Calculated properties

In experiments on Nb3CuO8 (P21/c), the band gap is 1.3 eV (300 K). Calculations on Nb3CuO8 (P21/c) with r2SCAN0 yield a calculated energy gap of 2.90 eV.

In experiments on SnV3 (Pm-3n), the band gap is 0 eV (a metal, no gap). With BEEF-vdW, we obtain for A15 SnV3 a calculated energy gap of 0.00 eV.

In experiments on Ta4Ba5O15 (P-3m1), the band gap is 3.98 eV (powder, UV-vis diffuse reflectance). Calculations on Ta4Ba5O15 (P-3m1) with SCAN yield a calculated energy gap of 3.64 eV.

Calculations on Cs2AgVS4 (Fddd) (on the r2SCAN+rVV10 structure) with DD-RSH-CAM with spin-orbit coupling yield a calculated energy gap of 3.52 eV.

Measurements on Cu3KS2 (C2/m) find a band gap of 1.46 eV (powder, UV-vis absorption). Calculations on Cu3KS2 (C2/m) with PBE0 yield a calculated energy gap of 2.18 eV.

Measurements on Sr2CdGe2OS6 (P-421m) find a band gap of 2.95 eV (tetragonal). Calculations on Sr2CdGe2OS6 (P-421m) with r2SCAN0 yield a calculated energy gap of 4.69 eV.

With HSEsol, we obtain for LiV3O8 (P21/m) a calculated energy gap of 3.04 eV.

Experiment gives ZnCo2O4 (Fd-3m) an optical gap of 2.26 eV (film, optical transmission). Calculations on spinel zinc cobaltite with MS2 yield a calculated energy gap of 2.15 eV.